- Hg3Cd4Te6I2 (space group P3m1): r²SCAN+rVV10 density 6.44 g/cm³, energy above competing phases 44 meV/atom, cohesive energy 2.07 eV/atom
- tetragonal lithium nickel oxide (space group I41/a): HSE06 calculated least direct gap 2.68 eV, density 4.89 g/cm³, energy above competing phases -11 meV/atom [lab value: LiNiO2 (R-3m): band gap = 0.4 eV (powder); LiNiO2 (layered, R-3m): density = 4.7 g/cm³]
- cubic intermetallic Sc4Ir2Zn3Sn4 (space group P-43m): r²SCAN+rVV10 magnetic moment 0.0 μB/atom
- Mn2VTe5 (space group P1): r²SCAN+rVV10 density 6.44 g/cm³, energy above competing phases 22 meV/atom, cohesive energy 3.53 eV/atom, states at Fermi level 0.39 per eV per atom
- Sr12Co4MnGa6RhAs6O18 (space group C222): PBEsol density 6.11 g/cm³, energy above competing phases 14 meV/atom, states at Fermi level 0.17 per eV per atom
- monoclinic SrB2O3(OH)2 (space group P21/c): optB86b-vdW formation energy -2.3 eV/atom
- monoclinic ruthenium vanadium oxide (Ru2VO5) (space group P21/c): r²SCAN+U (remark: the magnetic order is undecided) largest atomic moment 1.30 μB, magnetisation 0.13 T, size of the spin polarisation at Fermi level 56 %
- tetragonal manganese cobalt arsenide (MnCo2As2) (space group P4mm): r²SCAN+rVV10 formation energy -0.2 eV/atom